DFT results

Cu₆InSn (Pmm2) by PET-OMat-S (machine-learned potential) (remark: without LO-TO splitting) => top zone-centre optical mode 227 1/cm
PdIrSi (P-62m) by GGA-PBEsol => E_f -0.57 eV per atom
cotunnite-type barium diiodide, +3% (001) biaxial strain by PBE0@PBE => calculated E_gap 5.26 eV
Ba₃ZrRu₂O₉ (P6₃/mmc), -3.6% (0001) biaxial strain by GGA-PBEsol => perpendicular strain ε_⊥ along the (0001) normal 2.682 %
ice VIII (dihydrogen monoxide) (I4₁/amd), under biaxial strain of +1% in the (001) plane, other dimensions fixed by PBE+D3(BJ) (remark: without LO-TO splitting) => top zone-centre optical mode 3454 1/cm [lab value: unstrained H2O (I41/amd): highest zone-centre phonon = 3477 cm⁻¹ (powder, 100 K, Raman scattering)]
SrFeCdBi (I4/mmm) by r2SCAN meta-GGA => density of states within about 0.2 eV of the Fermi energy 0.874 states/eV per atom, maximum site-projected spin moment 2.689 Bohr magnetons
NaMnBi (P4/nmm), +1.5% biaxial strain in the (110) plane by r2SCAN meta-GGA (remark: doubtful: the result may have an error that comes from the set-up or the analysis) => electron effective mass m* 1.02 m0
MnP-type platinum monosilicide by PW91 => density of states within about 0.2 eV of the Fermi energy 0.233 states/eV per atom